Computed values

We ran DFT (r2SCAN) on the (110) surface of rock-salt TiN (Fm-3m) (5.9 Å film) (remark: doubtful: it includes the strain energy of another functional's geometry) and found that its surface energy σ is 3.0 J m⁻². When Al3GaP2N2 (No. 36) is calculated with PET-MAD-S 1.6+D3(BJ) (machine-learned potential), the isotropic aggregate V_P is 8.234 km/s, the transverse wave speed c_T in a polycrystalline solid is 4.657 km/s and the Debye temperature from elastic wave velocities is 628.7 K. When a HfTiMo2Si4(100) slab (No. 12) (18.8-Å-thick slab) is calculated with DFT (PBEsol), the WF is 4.0 eV. We ran DFT (r2SCAN) on the (110) surface of CuSe (F-43m) (7.6 Å film) and found that its calculated VBM–CBM gap is 0.0 eV. When a two-dimensional crystal of Si2CO2 (No. 119) (3L) is calculated with revPBE+D3(BJ), the E_vac − E_VBM is 7.1 eV. When TaNbP2 (No. 8) is calculated with PET-OMat-S (machine-learned potential), the bulk elastic modulus is 197 GPa. We ran GLLB-SC on a two-dimensional crystal of SnGeSe2 (No. 11) (2L) and found that its hole effective mass (harmonic mean over directions) is 0.331 mₑ. We ran DFT-LDA on a Ge substitutional on As (GeAs) (site 7 of 7) in SbAs7 (No. 6) (on 1 of 28 sublattice sites) (remark: doubtful: it includes the strain energy of another functional's geometry) and found that its substitution energy E_sub is 0.0 eV. We ran DFT (PBEsol) on W2Si3Ge (No. 38) and found that its density of states within about 0.2 eV of the Fermi energy is 0.116 states/eV per atom. When a ZrTe(11-20) slab (No. 187) (11.4-Å-thick slab) is calculated with PET-OMAD-S (machine-learned potential), the surface energy σ is 1.1 J m⁻². We ran PBE+D3(BJ) on CoSe (No. 129) and found that its average volume per atom is 17 A^3/atom. Experiment gives CoSe (P63/mmc) a volume of 15.12 Å³/atom (diffraction). We ran DFT (PBEsol) on Mo2WSn6 (C222) (remark: doubtful: it includes the strain energy of another functional's geometry) and found that its mixing enthalpy with respect to P6222 MoSn2 and P6222 WSn2 is -2.790 meV atom⁻¹. We ran HSEsol on Cd4TeSe3 (P-43m) (remark: doubtful: it includes the strain energy of another functional's geometry) and found that its mixing enthalpy with respect to F-43m CdTe and F-43m CdSe is 11.96 meV atom⁻¹. When a face-centered cubic Co(110) slab (20.0-Å-thick slab) is calculated with EAM (force field), the surface energy σ is 2.6 J m⁻². In experiments on Co (Fm-3m), the mean surface energy is 1.95 J/m² (solid at melting point). When the (11-20) surface of WC-type NbN (P-6m2) (10.3 Å film) is calculated with DFT-LDA, the density of states within about 0.2 eV of the Fermi energy is 0.445 states/eV per atom. When the (0001) surface of TaNb2Ru9 (P-3m1) (20.0 Å film) is calculated with PW91, the WF is 4.4 eV. We ran DFT (r2SCAN) on Sc2Ni2Sn (P4/mbm) and found that its density of states within about 0.4 eV of the Fermi energy is 0.602 states/eV per atom. We ran PET-OMAD-S (machine-learned potential) on a W3Mo2(100) slab (No. 12) (7.0-Å-thick slab) and found that its surface energy σ is 3.7 J m⁻². We ran DFT (PBE) on an ilmenite KSbO3(11-20) slab (10.8-Å-thick slab) (remark: doubtful: it includes the strain energy of another functional's geometry) and found that its surface energy σ is 0.6 J m⁻². We ran DFT (PBEsol) on Te substituting for Cl in Li3OCl (Pm-3m) (1 in 8) and found that its net magnetic moment of the simulation cell (spin only) is 1 μB and its maximum local spin moment is 0.263 μB. We ran rSCAN on the (001) surface of rock-salt ScSe (Fm-3m) (13.5 Å film) and found that its WF is 3.1 eV. When a (11-20)-oriented slab of NaBiS2 (parent-cubic {110} orientation, thickness of about 8 Å, with replacement of the outermost bismuth by titanium) is calculated with DFT (PBEsol), the nearest-neighbor distance averaged over all atoms is 2.489 Å, the geometric thickness (center to center of the outermost atoms) is 5.993 Å and the nearest-neighbour distance from a substitution site to the rest of the slab is 2.282 Å. We ran DFT (PBEsol) on a Ga4AlP5(11-20) slab (No. 160) (7.6-Å-thick slab) and found that its E_vac − E_VBM is 5.5 eV. We ran DFT (r2SCAN) on TiRuO4 (Cmmm) and found that its density of states within about 0.2 eV of the Fermi energy is 0.388 states/eV per atom, its spin polarisation near the Fermi level is -89.80 % and its maximum local spin moment is 1.142 μB.